Computed values

strontium hafnium oxide [Amm2], under 10 GPa pressure | PET-OMAD-S (machine-learned potential) | enthalpy relative to the R3m phase -0.34 meV per atom
ordered In0.5Ga0.5N [P4/mmm] | PBEsol | ρ 7.897 g/cm^3 | average nearest-neighbour interatomic distance 2.233 Å | cell parameter a 3.163 Å | unit cell dimension c 4.466 Å | average distance from the In site to its 6 nearest neighbors 2.236 Å
infinite-layer CaFeO2 [P4/mmm] | PBE | cell volume per atom 11.9 Å³ per atom; vs observed: volume 12.69 Å³/atom (diffraction)
MnCoB2 [I-4m2] | PET-OMat-S (machine-learned potential) | lowest Γ-point phonon frequency excluding acoustic modes (imaginary reported as negative) 184.8 cm-1
α-cristobalite silicon dioxide [P4_12_12], -2% strain applied along the [110] axis | PBE | cell volume per atom 15.0 Å³ per atom; vs observed: unstrained SiO2 (P41212): volume 14.27 Å³/atom (diffraction)
ordered AlAs0.5Sb0.5 [R3m] | PBE+D3(BJ) | stiffness matrix element C13 31.06 GPa | stiffness matrix element C33 122.8 GPa | stiffness matrix element C44 30.78 GPa
indium(III) antimonide [F-43m], lattice parameters set to GaSb values | PBEsol+D3(BJ) | calculated electronic band gap 0.77 eV; vs observed: unstrained InSb (sphalerite, F-43m): band gap 0.18 eV (at Γ)
L12 Pd3Sn [Pm-3m] | RPBE (remark: without LO-TO splitting) | highest-frequency Γ mode without LO–TO splitting 181 cm-1
rhombohedral perovskite AlBiO3 | PBEsol | calculated electronic band gap 2.79 eV
SiPS3 [Pc] | r2SCAN+rVV10 | ρ 2.209 g/cm^3 | average nearest-neighbour interatomic distance 2.087 Å | cell parameter a 6.339 Å | b 7.311 Å | unit cell dimension c 11.56 Å | cell angle beta (conventional cell) 119.4 deg
κ-Fe3AlC | r²SCAN (remark: doubtful) | longitudinal sound speed in the polycrystalline material 6.849 km/s | transverse wave speed c_T in a polycrystalline solid 3.777 km/s | θ_D from the mean sound velocity 564.9 K
ordered Hf0.25Ti0.75Si [Pm], +2% (001) biaxial strain | PBEsol | density of electronic states g(E) within roughly 0.2 eV on either side of the Fermi level 0.301 states/eV per atom | E_strain 10.56 meV per atom | mean in-plane stress σ_∥ (positive = tensile) 5.503 GPa
In2GaAlO6 [Cm], +2.25% uniaxial strain along [010], other dimensions held | HSE06@PBE | calculated electronic band gap 3.44 eV
Pb2FeNbO6 [P4/mmm] | r²SCAN | cell volume per atom 12.8 Å³ per atom
WTiRu2O8 [P2/m], +1.5% strain applied along the [001] axis | r²SCAN | cell volume per atom 10.8 Å³ per atom
Ho2Pt7NiSi [Amm2] | PBE | heat of formation -0.79 eV per atom
germanium(II) sulfide [Fm-3m], lattice parameters set to GeSe values | PBEsol | average nearest-neighbour interatomic distance 2.780 Å | average distance from the S site to its 6 nearest neighbors 2.780 Å
B8N6PAs [Pmm2] | PET-MAD-S 1.6+D3(BJ) (machine-learned potential) | cell volume per atom 11.0 Å³ per atom
LaRu2Si2 [I4/mmm] | PBEsol (remark: without LO-TO splitting) | highest-frequency Γ mode without LO–TO splitting 399 cm-1
NaGe5 [P-421m], -2% uniaxial strain along [110] | LDA | density of electronic states g(E) within roughly 0.4 eV on either side of the Fermi level 0.193 states/eV per atom | uniaxial stress (+ tensile, − compressive) -2.795 GPa
ordered Cd0.5Zn0.5Se [P3m1] | GLLB-SC | calculated electronic band gap 1.61 eV; vs observed: Cd0.5Zn0.5Se (alloy, F-43m): band gap 2.1 eV (experimental value quoted from Adachi's 2009 compilation)
Na3H6VO7 [R3] | LDA | calculated lowest direct bandgap 3.874 eV
VSnS4 [P3m1], -1% biaxial strain in the (0001) plane | LDA | net magnetization 0.17 μB per atom
VWSi4 [C2/m], ε = +3% along [010], all other strain components zero | PBEsol | density of electronic states g(E) within roughly 0.2 eV on either side of the Fermi level 0.331 states/eV per atom | E_strain 11.40 meV per atom | uniaxial stress (+ tensile, − compressive) 9.426 GPa
PdCrO2 [C2/m], -3% uniaxial strain along [010] | LDA | maximum site-projected spin moment 2.446 Bohr magnetons; vs observed: PdCrO2 (R-3m): ordered moment 2.2 μB (for Cr, at 2 K, by neutron diffraction, on a single crystal)
TaAg3 [Pm-3m] | LDA | density of electronic states g(E) within roughly 0.2 eV on either side of the Fermi level 1.769 states/eV per atom | average band velocity magnitude at E_F 2.198 10⁵ m/s
Ta2Mo2O11 [R-3m], at 8 GPa | r2SCAN+D3(BJ)-ATM | cell volume per atom 13.0 Å³ per atom
antimony(III) sulfide [C2/m], +3% (001) biaxial strain | MACE-MPA-0+D3(BJ) (machine-learned potential) | E_strain 6.470 meV per atom | mean in-plane stress σ_∥ (positive = tensile) 1.332 GPa
1T-VS2 [P-3m1], on the lattice of CrS2 | LDA | net magnetization 0.24 μB per atom
gallium(III) antimonide [P4/nmm], lattice parameters set to AlSb values | LDA (remark: doubtful) | density of electronic states g(E) within roughly 0.2 eV on either side of the Fermi level 0.468 states/eV per atom | average band velocity magnitude at E_F 8.443 10⁵ m/s
Fe3Pt2Ni3 [Pmmm] | PBE | cell parameter a 3.688 Å | b 3.713 Å | unit cell dimension c 7.360 Å | ρ 12.09 g/cm^3 | average nearest-neighbour interatomic distance 2.603 Å | shortest Fe–neighbor distance in the first coordination shell 2.602 Å
ferroelectric lithium metatantalate, +1.2% (11-20) biaxial strain | PET-OMAD-S (machine-learned potential) | E_strain 2.651 meV per atom | mean in-plane stress σ_∥ (positive = tensile) 3.336 GPa